crystal; symmetry; case; theory; remark; computed band gap [eV]; experimental value
AlNaO₂; P4₁2₁2; -; DFT (PBEsol); -; 3.62; -
alpha-CsCl; Pm3̄m; -; r2SCAN meta-GGA; -; 5.85; band gap = 8.3 eV
SnSi3; P2/m; -; DFT-LDA; doubtful: the gap is so narrow that the bands may be crossed or inverted; 0.12; -
Cs2SnI6; Fm-3m; (111) surface, 13.9 Å film; PBE0@PBE; -; 1.93; -
Al₂AsP; P3m1; -; HSE06@PBE; -; 2.40; -
ε-CoSi(001) surface; -; 4.4 Å thick; optB86b-vdW; -; 0.00; -
wurtzite BN; -; -; r2SCAN meta-GGA; -; 5.72; BN (hexagonal, P63/mmc): band gap = 5.95 eV (single crystal, direct)
Ti3SnO8; P3m1; -; HSE06 hybrid DFT; -; 5.12; -
Ru₂GeSi(001) surface; P2₁; 9.5 Å thick; HSE03; doubtful: the step to a band edge, which was taken from another method's bands, may not hold here; 0.23; bulk RuSi0.5Ge0.5 (alloy, P213): band gap = 0.2 eV (electrical transport)
anatase-type ZrO₂(001) surface; -; 10.8 Å thick; HSE06@PBE; -; 5.11; bulk ZrO2 (phase not stated): band gap = 5.8 eV
rock-salt AgBr(001) surface; Fm3̄m; 14.6 Å thick; DFT (PBE); -; 0.81; bulk AgBr (Fm-3m): band gap = 2.8 eV (probably optical gap)
Al₂GaCu₂(112̄0) surface; P3m1; 8.2 Å thick; rev-vdW-DF2; -; 0.00; -